Simulation summary

Q: What does r2SCAN give for As₄₉Ir₃La₄Os₁₂ in R3?
A: The bulk modulus is 139 GPa.

Q: What does r2SCAN give for Ta2WSi in P42/nbc?
A: The bulk modulus is 244 GPa.

Task: estimate the r2SCAN result for Hf₃In₂S₆ in P3̄1m.
Answer: bulk modulus 40 GPa

Task: estimate the r2SCAN result for Pb₃Pd₅ in C2/c.
Answer: bulk modulus 112 GPa

Task: estimate the r²SCAN+rVV10 result for NaS₂₁Sc₁₈ in P6̄2m.
Answer: bulk modulus 59 GPa

Task: estimate the r2SCAN result for Ba₄NiPt₃Si₄ in R3.
Answer: bulk modulus 77 GPa

Q: What does r2SCAN give for In₂Ni₃Sb in P6/mmm?
A: The bulk modulus is 120 GPa.

Task: estimate the r2SCAN result for La₂O₁₂W₃ in C2/c.
Answer: bulk modulus 63 GPa
Experiment gives it a bulk modulus of 63.4 GPa (powder, diamond-anvil-cell XRD to 6 GPa).

Task: estimate the PBEsol result for Al₃As₃Be₂Te₂ in Imm2.
Answer: bulk modulus 66 GPa

Task: estimate the r2SCAN result for BiPb₃Te₄ in Pm3̄m.
Answer: bulk modulus 43 GPa

Q: What does r²SCAN+rVV10 give for In₃Mg₂ in Cmmm?
A: The bulk modulus is 48 GPa.

Task: estimate the r2SCAN result for Rh₄Si₄Zr₃ in Immm.
Answer: bulk modulus 198 GPa

Task: estimate the r2SCAN result for CuIr₂La₃ in Pnma.
Answer: bulk modulus 66 GPa

Q: What does r2SCAN give for LiYHf5Zr10O30 in P1?
A: The bulk modulus is 186 GPa.

Q: What does r²SCAN+rVV10 give for F₄S₃Zn₅ in C222₁?
A: The bulk modulus is 93 GPa.

Task: estimate the r²SCAN+U result for Fe2GaV3O12 in P-1.
Answer: bulk modulus 99 GPa